1. Hf3 O8 Sn1 in P-4m2, tetragonal: DFT (PBEsol) (remark: without LO-TO splitting) highest Γ-point phonon frequency 682 1/cm
2. Si3 Sn1 in R3m, rhombohedral, -3% strain applied along the [0001] axis: CHGNet 0.3.0 (machine-learned potential) min. optical phonon freq. at Γ (imag. as negative) 67.84 1/cm
3. Ga1 O3 Sc1 in R32, rhombohedral: DFT (PBEsol) electron effective mass m* 0.44 m0
4. wurtzite beryllium selenide, -3% equibiaxial strain in (0001): DFT (PBEsol) min. optical phonon freq. at Γ (imag. as negative) 94.44 1/cm, mean clamped-ion dielectric constant 6.229 [experimental value: unstrained BeSe (F-43m): electronic permittivity 6.1]
5. Ge1 Ni4 O8 Si1 in F-43m, cubic, -4.5% equibiaxial strain in (001): DFT (PBE) (remark: doubtful) theoretical bandgap 0.38 eV
6. Al2 As1 P1 in R3m, rhombohedral, +1.5% strain applied along the [11-20] axis: HSE06@PBE theoretical bandgap 2.00 eV
7. Lu1 O7 Si2 Ti1 in C2/c, monoclinic: r2SCAN meta-GGA (remark: doubtful) electron effective mass m* 5.51 m0
8. Co1 Ge4 Ni1 Pd2 in Pm, monoclinic, +0.75% strain applied along the [001] axis: LAK near-Fermi-level density of states (DOS, window half-width ≈ 0.2 eV) 0.276 states/eV per atom